ReMoS2Te2 (space group P3m1) by r2SCAN+rVV10 => electronic DOS in a window of about ±0.2 eV centered on the Fermi energy 0.450 states/eV per atom
CSiO4 (space group F-43m, #216) by DFT (PBEsol) => computed direct band gap 5.918 eV
InAlP2 (space group P-4m2), -2% uniaxial strain along [001] by GFN1-xTB (tight binding) => lowest optical phonon frequency at Γ (imaginary shown as negative) 66.26 1/cm
wurtzite magnesium oxide, 1.5 GPa by HSE06@PBE => computed E_gap 5.1 eV [measured: MgO (Fm-3m) at ambient pressure: band gap 7.83 eV]
CsCl-type BeNi, +0.8% equibiaxial strain in (001) by LAK => electronic DOS in a window of about ±0.2 eV centered on the Fermi energy 0.440 states/eV per atom, avg. Fermi velocity vF 4.531 10⁵ m/s, strain energy per atom 0.653 meV per atom, mean biaxial stress (tension positive) 1.573 GPa
KScHf2O6 (space group P4/mmm) by MACE-MPA-0 (machine-learned potential) => volume per atom 13 Å³/atom
scheelite-type NaO4I, biaxially strained by +3% in the (001) plane, cell otherwise fixed by DFT (PBE) (remark: without LO-TO splitting) => maximum zone-center phonon frequency (no LO-TO splitting) 793 1/cm [measured: unstrained NaO4I (I41/a): highest zone-centre phonon 847.3 cm⁻¹ (powder, 293 K, Raman)]
Os (space group P63/mmc), at 2 GPa by DFT (PBE) => volume per atom 14 Å³/atom [measured: Os (P63/mmc) at ambient pressure: volume 13.99 Å³/atom (diffraction)]
ZrTi2VSi4 (space group Pmmm, #47), 10 GPa by DFT (PBE) => electronic DOS in a window of about ±0.2 eV centered on the Fermi energy 0.555 states/eV per atom
WReS4 (space group P-6m2) by rev-vdW-DF2 => net magnetic moment μ 0.1 μB per atom
Ti4PdPt3Ge4 (space group P-43m, #215) by DFT (PBEsol) (remark: without LO-TO splitting) => maximum zone-center phonon frequency (no LO-TO splitting) 290 1/cm
Re2S3Te (space group P3m1) by PBE+D3(BJ) => volume per atom 19 Å³/atom
GeSi9 (space group I-4, #82) by r2SCAN meta-GGA (remark: without LO-TO splitting) => maximum zone-center phonon frequency (no LO-TO splitting) 511 1/cm
Li3Ga (space group Fm-3m, #225) by DFT-LDA => ρ 2.576 g/cm3, unit-cell edge length a 6.158 angstrom
Re2S3Se (space group P3m1, #156) by optB88-vdW => volume per atom 19 Å³/atom
CSi3 (space group R3m, #160) by PET-MAD-S 1.6 (machine-learned potential) => volume per atom 15 Å³/atom
Heusler MnRh2Sn (space group Fm-3m, #225) by DFT (PBEsol) => volume per atom 15 Å³/atom [measured: volume 15.27 Å³/atom (diffraction)]
wurtzite aluminum antimonide (space group P63mc, #186) by BLYP => lowest optical phonon frequency at Γ (imaginary shown as negative) 53.21 1/cm
Hf2Zr4Ni3Pt3Ge6 (space group P-4m2, #115), shear strain of +0.75% between the [100] and [001] directions by DFT (PBE) => computed direct band gap 0.475 eV
HfTiCN (space group R3m, #160) by DFT (PBE) => volume per atom 11 Å³/atom
HfVSe4 (space group Pc, #7) by DFT (PBEsol) => electronic DOS in a window of about ±0.4 eV centered on the Fermi energy 0.370 states/eV per atom, spin polarisation near the Fermi level 72.74 %, max. atomic spin moment ms 1.221 μB
Nb4AsP3 (space group Pmm2, #25), -1% equibiaxial strain in (001) by r2SCAN meta-GGA => unit-cell edge length a 3.323 angstrom, b lattice parameter 3.340 angstrom, cell length c 11.64 angstrom, ρ 6.931 g/cm3, mean NN distance 2.540 angstrom, shortest bond length from Nb to its first coordination sphere 2.525 angstrom
B2 TiRu (space group Pm-3m), at 6 GPa by DFT-LDA => electronic DOS in a window of about ±0.2 eV centered on the Fermi energy 0.259 states/eV per atom, avg. Fermi velocity vF 7.702 10⁵ m/s
L12 Cu3Al by DFT (PBEsol) => electronic DOS in a window of about ±0.2 eV centered on the Fermi energy 0.292 states/eV per atom, avg. Fermi velocity vF 10.97 10⁵ m/s, G_Hill 51.96 GPa, Hill-averaged Young's modulus 140.1 GPa, elastic stiffness c11 177.8 GPa, elastic stiffness c12 140.9 GPa [measured: Cu3Al (bcc, Im-3m): Young's modulus 81.4 GPa (polycrystal, 873 K)]